Q: What does WC give for monoclinic BiRh2PS2 (P21)?
A: The calculated band gap is 0.54 eV.

Q: What does HSE06 give for orthorhombic WZrMn2O8(010) (Cmmm) (10.5 Å slab) (remark: not the ground state)?
A: The calculated band gap is 2.44 eV.

Task: estimate the HSE06 result for monoclinic ordered CdS0.4Se0.6 (Cm).
Answer: calculated band gap 1.70 eV

Q: What does WC give for triclinic Co8P8Te5Se3 (P1)?
A: The calculated band gap is 0.38 eV.

Q: What does HSE12s give for hexagonal AgHf6Sb2(10-10) (P-62m) (20.0 Å slab)?
A: The calculated band gap is 0.00 eV.

Task: estimate the PBEsol result for a (100)-oriented film of Pt8Ti (around 8 angstroms thick, outermost platinum swapped out for nickel).
Answer: calculated band gap 0.00 eV

Task: estimate the PBEsol result for the (100) surface of Pt2AgZn2 (P4/mbm) (7.3 Å film).
Answer: calculated band gap 0.00 eV

Task: estimate the HSE06 result for monoclinic W3LuLaO12 (Cc).
Answer: calculated band gap 5.20 eV

Task: estimate the HSE06 result for monoclinic NiCoRu (C2/m).
Answer: calculated band gap 0.00 eV

Task: estimate the M06-SX result for In5GaP2Sb4 (Cm).
Answer: calculated band gap 0.23 eV

Task: estimate the HSEsol result for orthorhombic TaYN2O(110) (Pmc21) (6.3 Å slab).
Answer: calculated band gap 3.22 eV
In the lab, bulk TaYN2O (alloy, Pnma) shows a band gap of 2.1 eV (diffuse reflectance).

Task: estimate the evGW@r²SCAN result for monoclinic Zn2Cd3SeTe4 (Cm).
Answer: calculated band gap 1.62 eV

Task: estimate the HSE06 result for orthorhombic Ti3PN (Cmcm).
Answer: calculated band gap 0.00 eV

Task: estimate the rMS-RPBEl result for a (010)-oriented film of Y2CaTe3 (around 9 angstroms thick, outermost calcium swapped out for strontium).
Answer: calculated band gap 0.00 eV

Task: estimate the HSE06 result for monoclinic CuNiZr2 (P21/m).
Answer: calculated band gap 0.00 eV

Q: What does revTPSS give for tetragonal Ir2Mg2Sr(100) (I4/mmm) (13.1 Å slab)?
A: The calculated band gap is 0.00 eV.

Q: What does PBEsol give for La2Co7PtSi2 (C2/m)?
A: The calculated band gap is 0.00 eV.

Q: What does HSE06 give for cubic GaCoIrSc(110) (F-43m) (12.9 Å slab)?
A: The calculated band gap is 0.00 eV.

Q: What does r²SCAN give for monoclinic Sn3Pt7 (C2/m)?
A: The calculated band gap is 0.00 eV.

Q: What does HSE06 give for tetragonal PtRh2(110) (I4/mmm) (9.5 Å slab)?
A: The calculated band gap is 0.00 eV.

Q: What does HSE06 give for monoclinic Cu5Sb(010) (C2/m) (7.5 Å slab)?
A: The calculated band gap is 0.00 eV.

Q: What does r²SCAN give for monoclinic SnK2Br4(100) (C2/m) (12.4 Å slab)?
A: The calculated band gap is 3.17 eV.

Q: What does HSE06 give for monoclinic Sn2CuAu7Ag (Cm)?
A: The calculated band gap is 0.00 eV.

Q: What does r²SCAN give for hexagonal MoSc6As2(10-10) (P-62m) (18.8 Å slab)?
A: The calculated band gap is 0.00 eV.